DFT results

1. C₇H₇NO₃S [No. 2], at 6 GPa: HSE06+D3(BJ) calculated band gap 2.57 eV
2. Sr₄As₂ClBr [No. 2], P-1 order: CAM-B3LYP calculated band gap 4.58 eV
3. gallium bismide (GaBi) [No. 221]: DFT-r2SCAN calculated band gap 0.00 eV
4. Co₅Ge [No. 164], at 5 GPa: DFT-HSE06 calculated band gap 0.00 eV
5. TiSn₂Se₆, isolated sheet: DFT-PBEsol calculated band gap 0.00 eV
6. Cu₂HgSnTe₄ [No. 121], +2.4% uniaxial strain along [001]: HSE12s calculated band gap 0.38 eV
7. Y2CoNi [P4/mmm]: r2SCAN+SOC calculated band gap 0.00 eV
8. Ti2RuC [P63/mmc]: DFT-HSE06 calculated band gap 0.00 eV
9. C₇H₆N₄S₃ [No. 2]: r2SCAN+D4 calculated band gap 2.08 eV
10. La2AlLuO6 [Pm]: DFT-r2SCAN calculated band gap 3.75 eV
11. BaIrCu₂ [No. 166], on the lattice of BaNiCu2: DFT-r2SCAN calculated band gap 0.00 eV
12. W₃VS₆Se₂ [No. 156], at 4 GPa: HSE03 calculated band gap 0.00 eV
13. GaS [R-3m], +2% biaxial strain in the (10-10) plane, other dimensions held: MN12-SX calculated band gap 2.49 eV [expt.: GaS (3-layer polytype, R-3m): band gap 2.55 eV (film, room-temperature photoluminescence)]
14. MgCdTe₂ [No. 38], +1% uniaxial strain along [010]: revM11 calculated band gap 6.27 eV
15. C₁₀H₁₄O₄Pt [No. 2]: HISS calculated band gap 4.10 eV
16. orthorhombic plumbous oxide, +2.4% biaxial strain in the (100) plane: DFT-HSE06 calculated band gap 2.98 eV [expt.: unstrained PbO (massicot, Pbcm): band gap 2.8 eV]
17. CaIr₂In₂ [No. 139], started as I4/mmm: DFT-r2SCAN calculated band gap 0.00 eV
18. Mg₂AlSi₂ [No. 71]: r2SCAN+SOC calculated band gap 0.00 eV
19. WCo₄Al₃ [No. 139]: DFT-r2SCAN calculated band gap 0.00 eV
20. carbon diselenide (CSe₂) [No. 64], at 4 GPa: HISS calculated band gap 1.85 eV
21. Co₃PtCu₄ [No. 10], +1.6% biaxial strain in the (001) plane: PBEsol+DMFT calculated band gap 0.00 eV
22. RhCoHgAl [No. 216]: DFT-HSE06 calculated band gap 0.00 eV
23. KInS [No. 63]: B3LYP calculated band gap 1.20 eV
24. Hf₂Ir₂Co₂GaAl [No. 115], -1.6% biaxial strain in the (001) plane: DFT-r2SCAN calculated band gap 0.00 eV
25. YAgS₂ [No. 12]: DFT-r2SCAN calculated band gap 2.41 eV
26. Mg3TeSe2 [Immm], +2% biaxial strain in the (010) plane, other dimensions held: RS-DDH calculated band gap 1.53 eV
27. Cu2ZnSnS4 [C2]: evGW0@r2SCAN calculated band gap 0.83 eV
28. BaPdBi₂ [No. 63]: DFT-HSE06 calculated band gap 0.00 eV
29. Hf₂Ni₄ZnGa [No. 164]: DFT-HSE06 calculated band gap 0.00 eV
30. TiNiCu4Al2 [Pmmm], +2% biaxial strain in the (010) plane, other dimensions held: HSEsol calculated band gap 0.00 eV
31. Au₃Ge [No. 59]: vdW-DF calculated band gap 0.00 eV
32. Al₃Cu₇ [No. 8], on the lattice of Ni3Cu7: DFT-PBEsol calculated band gap 0.00 eV